Computed values

Calculations on an isolated pair of neutral Be and Ba atoms (lowest electronic state found, spin-unrestricted) with scalar-relativistic r2SCAN yield a N↑ − N↓ at 0.4 Å separation of 2, a N↑ − N↓ at 0.45 Å separation of 2, a N↑ − N↓ at 0.6 Å separation of 4, a N↑ − N↓ at 0.7 Å separation of 2, a N↑ − N↓ at 0.8 Å separation of 2 and a N↑ − N↓ at 0.9 Å separation of 2.

With LC-ωPBE-D3(BJ)/SMD//B3LYP-D4, we obtain for the wet chemical oxidation of the Ge-Si bond in SiGe (cluster model Ge(SiH₃)(OH)₂-SiH₃) by aqueous HOCl (3 further explicit waters, etchant at 1 mol/L, multistep oxidation) (remark: this method missed its lab check; ωB97M-V's barriers for Ge and SiGe are far above those from measured etch rates) a largest free energy barrier at 25 °C measured from the reactants or any preceding minimum of 82.7 kJ/mol and a per-bond log10 TST rate (rate in s⁻¹) for 1 M etchant at T = 25 °C of -1.7.

With harmonic transition-state theory on r2SCAN+rVV10//rev-vdW-DF2, we obtain for hydrogen transfer from adsorbed Ta(NH)Br₄ to the N-terminated ε-TaN(101̄1) surface to form adsorbed TaNBr₄ (remark: the same calculation in rev-vdW-DF2 missed its lab check on barriers) a base-10 logarithm of the forward reaction rate constant in s⁻¹ at 200 °C of 3.1, a base-10 logarithm of the forward reaction rate constant in s⁻¹ at 300 °C of 4.9, a base-10 logarithm of the forward reaction rate constant in s⁻¹ at 400 °C of 6.1 and a log10 of the reverse rate constant in s⁻¹ at 300 °C, per site at unit coverages of -3.9.

Calculations on a Si dangling bond (backed by three C) near the interface of Al2O3 on 4H-SiC(0001) (0.8 Å into the 4H-SiC from interface 1, the Si face, (0001), of 4H-SiC against Al2O3, total charge 0, reaction: Si• + HF → Si-F + H) with HISS (remark: one path at one site in one model; a route with other bond changes is lower; not checked against measurements) yield a relative energy of the transition state (zero: separated neutral dangling bond and HF gas molecule) of 0.75 eV.

Calculations on the reaction [C2H3O2]* + AlMe2(OiPr) → Me* + [C2H3O2]AlMe(OiPr)* (AlMe2(OiPr) = isopropoxodimethylaluminium) at a full inhibitor layer of acetic acid (bound by AcOH → C2H3O2* + ½ H2; 7.6 per nm²), less one molecule per cell, on clean ruthenium (0001) surface (1.57 nm² cell) with r2SCAN+rVV10 yield a Bader net atomic charge of the reacting Ru at the saddle point of 0.14 e, a Bader net atomic charge of the reacting O at the saddle point of -1.27 e, a Bader net atomic charge of the reacting Al at the saddle point of 2.50 e and a Bader net atomic charge of the reacting C at the saddle point of -0.65 e.

With DFT (r2SCAN), we obtain for interstitial H in amorphous In-Ga-Zn oxide (In:Ga:Zn = 3:2:1) (charge -1, with H bonded to In at 1.87 Å, In at 2.00 Å, and 2.47 Å from the nearest O) (remark: a learned potential made the glass; this method's wavenumbers just missed their lab check) an ω_max of H (harmonic) of 1394 1/cm and a Bader atomic charge of H of -0.45 e.

With ωB97M-V//ωB97X-D3(BJ), we obtain for gaseous IMe (name: 1,3-dimethylimidazol-2-ylidene) a VIE of 8.27 eV and a first adiabatic ionization energy of 7.84 eV.

Calculations on the point defect C_O in monoclinic ZrO₂ (charge +3, spin 1/2, on the O site with 3 Zr at a mean 2.09 Å, about C1 symmetry, nucleus: Zr with 7 O at 2.09 to 2.23 Å, 2.92 Å from the atom with the most spin) with DD-PBE0 on HSE06 geometries (remark: the isotropic part is numerically unsure by about 3 MHz; the isotropic part lacks core polarization) yield a ⁹¹Zr isotropic hyperfine coupling constant of -7.78 MHz.

Calculations on the reaction cod* → cyclo[CH2CH2CHCHCH2CHCHCH]* + H* on Si-terminated PtSi(011) (axes b < a < c) (cod: 1,5-cyclooctadiene) with harmonic transition-state theory on RPBE//rev-vdW-DF2 yield a base-10 logarithm of the forward reaction rate constant in s⁻¹ at 200 °C of -5.1, a base-10 logarithm of the forward reaction rate constant in s⁻¹ at 300 °C of -2.1, a base-10 logarithm of the forward reaction rate constant in s⁻¹ at 400 °C of 0.0 and a log10 of the reactive sticking coefficient at 300 °C of -12.1.

Calculations on the band of the Si-H stretch of SiH bonded to two Ge and Si (one mode per cell) at the reacting site after the step SiH4(g) → SiH3* + H* (at the two atoms of one dimer (bare Si and bare Si)) on clean Si0.25Ge0.75(001)-2×1 (2.5 nm² cell) with r2SCAN+rVV10 (remark: the product may have lower forms) yield an average length of the stretching bonds of 1.493 Å and a Cartesian spring constant between the bonded atoms along the internuclear axis of 16.1 eV/Å².

With r2SCAN+rVV10, we obtain for the reaction Ga* + 3 F* + 3 HNMe2(g) → Ga vacancy + Ga(NMe2)3(g) + 3 HF(g) at a top Ga atom (originally bonded to 5 F) on GaF₃(011̄2) slab at its fivefold-coordinated site (2.01 nm² cell) (remark: this method missed its lab check on which materials etch) an overall reaction energy per atom removed of 6.27 eV.

With hybrid DFT (HSE06), we obtain for Pt on Si's site in beta-Si3N4 [P63/m] (net spin 1 μB at charge -3 and 0 μB at charge -4) (remark: an unsure charge correction) a transition level ε(-4/-3) measured from the VBM of 4.34 eV and a transition level ε(-4/-3) measured down from the CBM of 1.43 eV.

Calculations on a Hf atom (bonded to 2 H and 8 C, and to 3 Mo of the surface) of intact adsorbed HfCp2Me2 on adsorbate-free Mo(110) (coverage 0.89 per nm²) with r2SCAN+rVV10 (remark: partly dissociated, with a bond stretched by over 18%; at best metastable, as a reacted form is lower) yield a smallest bond length d(Hf–H) of 2.10 Å, a d_max(Hf–H) of 2.15 Å, a smallest bond length d(Hf–C) of 2.47 Å, a d_max(Hf–C) of 2.57 Å, a smallest r(Hf–Mo) to a substrate atom of 2.76 Å and a largest Hf(adsorbate)–Mo(surface) bond distance of 3.43 Å.

With HSE06 ΔSCF, we obtain for an Al atom (bonded to 4 O at 1.72 to 1.78 Å; 3.4 Å from the defect's centre; 0.9 Å into the amorphous InGaZnO4 from the interface) at an O vacancy with added 2 F (charge 0; 0.5 Å into the amorphous Al2O3 from the interface) in a stack of a-Al₂O₃ on a-InGaZnO₄ (remark: atoms' shifts narrowly missed their lab check; one small model of the interface; includes a wider rearrangement of the stack; atoms move off their sites; the frozen core made Al's shifts 12% off in test molecules) a XPS binding-energy shift of Al 2p from the same atom's defect-free value of 0.14 eV.

With DFT (LDA), we obtain for perovskite PbTiO3 ((001) film at +1% biaxial strain, space group Amm2, pseudocubic axes a ≤ b) (remark: not checked against measurements) a mean polar off-centring of titanium along the a axis of 0.174 Å, an average polar displacement of Ti along b of 0.174 Å and a mean polar displacement Δ_Ti along c of 0.000 Å.

With PBE0-D3(BJ)//ωB97X-D3(BJ), we obtain for dissociative electron ionisation of an isolated InHI molecule giving neutral InI, H⁺ and 2 outgoing electrons (remark: not checked against measurements) a thermochemical reaction threshold ΔE(0 K) of 14.50 eV.

Calculations on CsCl-type AlIr with DFT (r2SCAN) yield a lattice parameter along the a axis of 2.9936 Å. As measured, AlIr (Pm-3m) has a = 2.988 Å (polycrystal, X-ray diffraction).

Calculations on the reactant complex (RC) of MoOCl₄(g) + cyclo[OSiH₂OSiH₂OSiH₂OSiH₂](g) → MoO(OSiH₂OSiH₂OSiH₂OSiH₂Cl)Cl₃(g) (singlet; second reactant: a molecular model of a siloxane ring of four Si; surface modeled: silica) with PBE0-D3(BJ)//ωB97X-D3(BJ) (remark: not checked against measurements) yield a relative enthalpy at 298 K (vs. separated reactants) of -36.6 kJ/mol.

Calculations on bis(tert-butylimido)bis(dimethylamido)molybdenum adsorbed on a full inhibitor layer of ethanol (bound by EtOH + OH* → C2H5O* + H2O; 5.4 per nm²), less one molecule per cell, on amorphous Al₂O₃ with 7.2×10¹⁴ OH/cm² (1.11 nm² cell, gas at 10 Pa) with transition-state theory on ωB97M-V//r2SCAN+rVV10 (remark: not checked against measurements; crowded by its periodic images; one patch of a glass that a learned potential made; the slab has a lower form; with estimated vibrations) yield a log10(equilibrium coverage) of the molecularly adsorbed species at 250 °C, as a fraction of sites and with reactions neglected of -5.4.

With TASK on r2SCAN geometries, we obtain for GaAs (F-43m) with O on 3.7% of the As sites (8.1×10²⁰ cm⁻³) (periodic array of neutral dopants, at the undoped r2SCAN lattice, no spin-orbit coupling) (remark: not checked against measurements; the conduction band edge is ill-defined) a conduction band edge shift ΔE_c on doping (lowest split level) of -1.515 eV, an unfolding weight of the lowest-energy CBM sublevel of 27 %, a dopant-induced shift of the second-lowest CBM sublevel of 0.230 eV and a CB-edge spectral weight in the 2nd-lowest split level of 66 %.

With LDA on r2SCAN geometries, we obtain for the (110) APB in ZnSe [F4̄3m] (after sliding sideways from the ideal structure, under 2% tensile biaxial strain in the plane) (remark: not checked against measurements) a planar fault energy of 1726 mJ/m².

With rev-vdW-DF2, we obtain for the reaction 3 [AlCl3]2(g) + 1/2 [ScBr3]2(g) + 6 H2(g) → Al3Sc(s) + 3 AlBrCl2(g) + 12 HCl(g) (remark: this method missed its lab check, putting depositions too far uphill) a reaction energy without zero-point or thermal corrections of 16.23 eV, a thermodynamic driving force as ΔG of reaction at 200 °C, each gas at 1 bar of 12.06 eV, a thermodynamic driving force as ΔG of reaction at 300 °C, each gas at 1 bar of 11.22 eV and a thermodynamic driving force as ΔG of reaction at 400 °C, each gas at 1 bar of 10.40 eV.

With DFT (r2SCAN), we obtain for the point defect Pd_Si in alpha-quartz SiO₂ [P3₂21] (net spin 0 μB at charge -2 and 1 μB at charge -3) (remark: a lower electronic state was found; an unsure charge correction; one charge would lose its carrier to a band; a lower state was found; from an extrapolated curve; such values missed their lab check) an E_rel (q = -3, from the q = -2 geometry) of 1.69 eV.

Calculations on the gas-phase reaction GaH2(OSiMe3) → GaH + SiMe3(OH) with ωB97M(2)//PBE0-D3(BJ) (remark: not checked against measurements) yield a 298 K reaction enthalpy of 145.2 kJ/mol.

Calculations on the reaction Al(CH3CH(CH2)CH3)2(iPr-amd)* → Al(CH3CH(CH2)CH3)2* + iPr-amd* on Al/Ni-terminated NiAl(110) (iPr-amd: N,N'-diisopropylacetamidinate) with optB88-vdW//rev-vdW-DF2 (remark: this method puts whole depositions too far uphill) yield a ΔE_rxn (species adsorbed separately) of -0.19 eV.

Calculations on AlTi₃C₂ MAX phase with hybrid DFT (HSE06) (remark: not checked against measurements) yield a product of bulk resistivity and electron mean free path for current along a, with constant mean free path of 14.9 ×10⁻¹⁶ Ω m², a ρ₀λ product along c (constant mean free path approximation) of 65.2 ×10⁻¹⁶ Ω m² and a product of bulk resistivity and electron mean free path, averaged over current directions, with constant mean free path of 20.1 ×10⁻¹⁶ Ω m².

With G₀W₀@r2SCAN + r2SCAN relaxation energies, we obtain for the point defect As_O in rutile GeO₂ (remark: the host's gap may be too narrow; the carriers probably lie mostly on the host's atoms; not converged with the cell's size; not checked against measurements) a transition level ε(0/+1) measured from the VBM of 2.97 eV and a transition level ε(-1/0) measured from the VBM of 3.85 eV.

With CCSD(T)//ωB97X-D3(BJ), we obtain for the dissociative attachment process e + SnO(OH) → O⁻ + Sn(OH) in the gas phase (remark: not checked against measurements) a thermochemical reaction threshold ΔE(0 K) of 2.11 eV.

Calculations on the reaction O-H* + SiMe3Cl → O-SiMe3* + HCl (first ligand exchange) on hydroxylated monoclinic HfO2(-111), with 2.3 terminal OH and 2.3 bridging OH per nm² (1.31 nm² cell) with r2SCAN+rVV10 yield a zero-point correction to E_ads before reaction of 0.00 eV and a zero-point energy correction to the reaction energy from the separated reactants to the separated products of -0.13 eV.

With LAK on r2SCAN geometries, we obtain for a Ga atom (bonded to 4 O; to 5 O without the defect; 3.00 Å from the defect) at interstitial H (charge -1; as H on metal; nearest metals Ga at 1.6 Å, Ga at 2.5 Å, Ga at 2.8 Å, Ga at 3.0 Å and Ga at 3.3 Å) in amorphous Ga-Zn oxide (Ga:Zn = 5:1) (remark: such values missed their lab check; a learned potential made the glass; usually not the lowest form at this charge) a ⁷¹Ga C_Q of 17.9 MHz.

Calculations on the decomposition of adsorbed SiCl₃OC(CH₃)(CHC(CH₃)(O)) to adsorbed acetylacetonate and adsorbed SiCl₃ on the silicon-terminated (111) surface of CoSi₂ (acac: acetylacetonate) with harmonic transition-state theory on rev-vdW-DF2 (remark: this method missed its lab check on barriers; DFT didn't follow the whole path) yield a log10 of the reverse rate constant in s⁻¹ at 300 °C, per site at unit coverages of -5.5 and a log10 of the reactive sticking coefficient at 300 °C of -8.6.

Calculations on the gas-phase reaction B(OtBu)3 → B(OH)(OtBu)2 + Me2C=CH2 with r2SCAN-D4//PBE0-D3(BJ) (remark: not checked against measurements) yield a 298 K reaction enthalpy of 59.5 kJ/mol.